Calculated properties

[SevenNet-0 (machine-learned potential)] CrCu3Al2 (space group Cmmm): heat of formation = -0.11 eV per atom
[PBEsol] ZnS (space group P63mc), at 7.5 GPa: average volume per atom = 17.7 Å3/atom [measured: ZnS (16-layer polytype, P63mc) at ambient pressure: volume 19.78 Å³/atom (diffraction)]
[PET-OMAD-S (machine-learned potential)] MgTlAlTe4 (space group I-4): heat of formation = -0.39 eV per atom
[r2SCAN] Hg4ZnS4Se (space group R3m): heat of formation = -0.33 eV per atom
[r2SCAN+D3(BJ)] C23H6F10O2S2 (space group P-1), at 1 GPa (remark: doubtful: the cell isn't fully relaxed): calculated minimum direct band gap = 1.420 eV
[HSEsol] RuNi2Pt2Pd (space group P4/mmm), -2% biaxial strain in the (001) plane: calculated E_g = 0.00 eV
[PBEsol+DMFT] Cr8Co (space group I4/mmm): calculated E_g = 0.00 eV
[PBEsol] Co2AlSn (space group Cmcm): average DOS within approximately ±0.4 eV of the Fermi level = 0.520 states/eV per atom, near-E_F spin polarization = -0.89 %, highest spin magnetic moment among all atomic sites = 0.639 μB, total energy with respect to the P4/mmm configuration with 67% unlike-atom pairs = -14.82 meV atom⁻¹
[PBEsol+SOC] ReCl6 (space group P-31m): magnetization M = 0.10 Bohr magnetons per atom
[PBEsol] Pr2Fe2O3Se2 (space group I4/mmm): average volume per atom = 15.4 Å3/atom
[HSE06+D3(BJ)] TaSn3SSe7 (space group P3m1), +1% biaxial strain in the (0001) plane: average DOS within approximately ±0.4 eV of the Fermi level = 0.164 states/eV per atom, E(ε) − E(0) = 2.221 meV atom⁻¹, ⟨σ_∥⟩ (tension positive) = 1.509 GPa
[GW (G0W0@HSE06)] BiN2F5 (space group Immm), on the lattice of SbN2F5: calculated E_g = 7.32 eV